{"compound": "NiAs-type TiAs", "space_group": "P63/mmc", "method": "PBEsol", "volume per atom [Å^3/atom]": 17.1}
{"compound": "ordered ScAs₀.₇₅P₀.₂₅", "space_group": "#221", "method": "PBEsol", "volume per atom [Å^3/atom]": 19.4}
{"compound": "hcp Y", "space_group": "P63/mmc", "system": "at 2 GPa", "method": "PET-OMAD-S (machine-learned potential)", "volume per atom [Å^3/atom]": 29.7, "experiment": "Y (P63/mmc) at ambient pressure: volume = 33.18 Å³/atom (diffraction)"}
{"compound": "AuLuGe", "space_group": "#186", "method": "LDA", "volume per atom [Å^3/atom]": 19.0, "experiment": "volume = 19.68 Å³/atom (diffraction)"}
{"compound": "Nb", "system": "at 10 GPa", "method": "GFN1-xTB (tight binding)", "volume per atom [Å^3/atom]": 17.6, "experiment": "Nb (Im-3m) at ambient pressure: volume = 18.07 Å³/atom (diffraction)"}
{"compound": "AlNiCoTa", "space_group": "#99", "method": "PBEsol", "volume per atom [Å^3/atom]": 12.6}
{"compound": "InSc₂Na₃S₆", "space_group": "#12", "method": "PET-OMAD-S (machine-learned potential)", "volume per atom [Å^3/atom]": 20.1}
{"compound": "ZnTe", "system": "+1% uniaxial strain along [111]", "method": "PET-OMAD-S+D3(BJ) (machine-learned potential)", "volume per atom [Å^3/atom]": 27.1, "experiment": "unstrained ZnTe (F-43m): volume = 28.22 Å³/atom (diffraction)"}
{"compound": "ZnSiN₂", "space_group": "#166", "system": "-1.6% biaxial strain in the (0001) plane", "method": "PET-OMAD-S (machine-learned potential)", "volume per atom [Å^3/atom]": 8.3}
{"compound": "C", "space_group": "Fd-3m", "system": "+2% biaxial strain in the (001) plane", "method": "PBE", "volume per atom [Å^3/atom]": 5.9, "experiment": "unstrained C (Fd-3m): volume = 5.67 Å³/atom (293 K, diffraction)"}
{"compound": "PbCd", "space_group": "#123", "method": "PBEsol", "volume per atom [Å^3/atom]": 26.0}
{"compound": "ordered Sn₀.₂₅Si₀.₇₅", "space_group": "#115", "system": "-2.4% uniaxial strain along [100]", "method": "TPSS", "volume per atom [Å^3/atom]": 23.4}
{"compound": "antifluorite Li₂O", "method": "PET-OMAD-S (machine-learned potential)", "volume per atom [Å^3/atom]": 8.0, "experiment": "volume = 8.26 Å³/atom (diffraction)"}
{"compound": "Ti2AlC MAX phase", "space_group": "P63/mmc", "system": "-1.5% biaxial strain in the (0001) plane", "method": "PBE", "volume per atom [Å^3/atom]": 13.7}
{"compound": "AlB2-type YB₂", "space_group": "#191", "method": "LAK", "volume per atom [Å^3/atom]": 12.3, "experiment": "volume = 11.98 Å³/atom (diffraction)"}
{"compound": "SrMg2Bi2", "space_group": "P-3m1", "method": "PBE", "volume per atom [Å^3/atom]": 33.0}